Calculated properties

orthorhombic Li2Tl (Cmcm), In_Tl, 1 out of 12 by PBEsol => substitution energy E_sub -0.11 eV
wolframite-type MgMoO4(001), thickness t = 4.9 Å by HISS => calculated minimum direct band gap 6.177 eV [lab value: MgMoO4 (C2/m): optical gap 4.97 eV (the energy at which the edge's Urbach tails converge, from 100 to 500 K, by optical absorption, on a single crystal)]
HfTa5C6 (P-3m1), W substituting for Hf, 1 in 4 by TM (remark: doubtful: it includes the strain energy of another functional's geometry) => substitution energy E_sub 2.59 eV
trigonal YPt2B (P3_212), Al_Pt, 1 out of 18 by r2SCAN (remark: doubtful) => substitution energy E_sub 2.31 eV
8H-ZnS (P63mc), I substituting for S (site 1 of 4), 1 in 32 by HSE06 (remark: doubtful) => calculated width of the largest electronic gap close to EF 2.170 eV, net spin magnetization integrated over the cell 0.500 μB, maximum site-projected spin moment 0.041 μB [lab value: undoped ZnS (8H, P63mc): band gap 3.83 eV]
LaNiSiN (P4/nmm) by PBEsol+DMFT => maximum long-time d-shell magnetic moment in the paramagnetic phase 0.069 μB, largest instantaneous d-electron local moment 0.985 μB, mass enhancement m*/m 1.139
monoclinic Sr2GdRuO6 (P2_1/c), neutral Sr_Ru, 40-site supercell, all Δμ = 0 relative to the elemental phases by r2SCAN (remark: not the ground state) => energy of formation 2.66 eV
L12 NbRu3, Ir_Nb, 1 out of 8 by OFR2 => average DOS within approximately ±0.4 eV of the Fermi level 1.058 states/eV per atom
Pb2SnS2Se (Pm), neutral O interstitial, 24-atom cell by HSE06 => calculated width of the largest electronic gap close to EF 0.903 eV, calculated HOMO-LUMO gap 0.903 eV
tetragonal BeCdGe2As4 (I-4), neutral As_Cd, 32-atom simulation cell by r2SCAN => average outward movement of the atoms coordinating the defect site 0.028 Å, largest host-atom relaxation distance 0.065 Å
cubic Ba4Cu3O6Se (Im-3m), neutral Vac_O, 28-site supercell, all Δμ = 0 relative to the elemental phases by SevenNet-l3i5 (machine-learned potential) => energy of formation 1.95 eV
Ca3Ga5 (P21/m), neutral H interstitial, 32-atom cell by LDA => average DOS within approximately ±0.4 eV of the Fermi level 0.341 states/eV per atom